Computed values

## lead cadmium zinc selenide PbCd₂ZnSe₄ (Pm, no. 6)
B1WC results
calculated E_g: 1.3 eV

## titanium tin platinum sulfide TiSnPtS₆ (P3m1, no. 156), under +1.8% shear between [11̄00] and [112̄0]
rev-vdW-DF2 results
calculated E_g: 0.2 eV

## yttrium aluminum silicide Y₂AlSi₂ (Immm, no. 71), +1% biaxial strain parallel to (001), zero out-of-plane strain
DFT (r2SCAN) results
calculated E_g: 0.0 eV

## strontium barium sulfide Sr₄BaS₅ (I4/mmm, no. 139)
hybrid DFT (HSE06) results
calculated E_g: 3.3 eV

## NaIn2Cl3 (C2/m)
mTASK results
calculated E_g: 3.0 eV

## In₂Al₂PAs₃ (R3m, no. 160), under +2.25% shear between [11̄00] and [112̄0]
hybrid DFT (HSE06) results
calculated E_g: 1.4 eV

## Cd₆S₅Te (Cm, no. 8)
HISS results
calculated E_g: 1.5 eV

## cesium silver zinc telluride CsAgZnTe₂ (I4̄m2, no. 119)
HSEsol results
calculated E_g: 1.4 eV

## intermetallic WRuRhPt (Pmmm, no. 47)
HSEsol results
calculated E_g: 0.0 eV

## intermetallic Ti₂WAl (P4/mmm, no. 123)
r2SCAN-L results
calculated E_g: 0.0 eV

## yttrium gallium aluminum nitride YGaAl₂N₄ (Pmm2, no. 25)
optB88-vdW results
calculated E_g: 2.0 eV

## intermetallic Nb₃Mo₅ (P4mm, no. 99)
HSEsol+SOC results
calculated E_g: 0.0 eV

## intermetallic TaPd₃ (Pmmn, no. 59)
DFT (PBEsol) results
calculated E_g: 0.0 eV

## LaC2 (I4/mmm), on the lattice of EuC2
hybrid DFT (HSE06) results
calculated E_g: 0.0 eV
measured: unstrained LaC2 (tI6 (CaC2 type), I4/mmm): band gap 0 eV (a metal, no gap)

## tin germanide SnGe₂ (P3̄m1, no. 164), +1% biaxial strain parallel to (0001), zero out-of-plane strain
DFT (r2SCAN) results
calculated E_g: 0.0 eV

## intermetallic RhSn (P6₃/mmc, no. 194)
hybrid DFT (HSE06) results
calculated E_g: 0.0 eV

## monoclinic wolframite ScNbO₄, uniaxial [001] strain of -2%
r2SCAN+SOC results
calculated E_g: 4.0 eV
measured: unstrained ScNbO4 (monoclinic wolframite-type, P2/c): band gap 4.8 eV (powder, UV-vis diffuse reflectance)

## Ir3Pt (R-3m)
MVS results
calculated E_g: 0.0 eV

## LiO8 (Cm), +3% shear strain between [010] and [100]
AM05 results
calculated E_g: 0.0 eV

## YAgZnAl2 (I4mm), on the lattice of YCuZnAl2
SCAN results
calculated E_g: 0.0 eV

## silver aluminum sulfide AgAlS₂ (P3m1, no. 156), under +3.38% shear between [0001] and [112̄0]
DSH results
calculated E_g: 3.0 eV
measured: unstrained AgAlS2 (I-42d): band gap 3.13 eV (single crystal, room-temperature gap)

## MgLa2SnO6 (R-3), +0.8% uniaxial strain along [0001]
PBEsol+D3(BJ) results
calculated E_g: 4.2 eV

## BaScCu2Ge2 (P-3m1)
hybrid DFT (HSE06) results
calculated E_g: 0.0 eV

## CsRbSbF₅ (Amm2, no. 38), biaxial ε_∥ = -1.6%, (100) plane
hybrid DFT (HSE06) results
calculated E_g: 6.2 eV

## Cd5HgSe4Te2 (P3m1)
r2SCAN+rVV10 results
remark: doubtful: the gap is so narrow that the bands may be crossed or inverted
calculated E_g: 0.1 eV

## double perovskite Sr₂AlNbO₆
DFT (r2SCAN) results
calculated E_g: 3.5 eV

## MoFe4 (Fmmm)
r2SCAN+rVV10 results
calculated E_g: 0.0 eV

## Mg2V3O8 (P63mc)
vdW-DF-cx results
remark: doubtful: the cells may differ in a second way, such as a distortion that only some of them made, so their differences needn't come from the stated change
calculated E_g: 0.4 eV

## barium tin telluride BaSn₃Te₄ (Cmmm, no. 65), using the BaPb₃Te₄ cell parameters
hybrid DFT (HSE06) results
calculated E_g: 0.8 eV

## intermetallic Ca₂Pd (I4/mmm, no. 139)
TM results
calculated E_g: 0.0 eV

## kesterite CuAgZnSnS₄
r2SCAN+SOC results
calculated E_g: 0.5 eV
measured: CuAgZnSnS4 (I-4): band gap 1.57 eV (film, reflectance)

## intermetallic SrMgAu₂ (P4/mmm, no. 123)
DFT (PBEsol) results
calculated E_g: 0.0 eV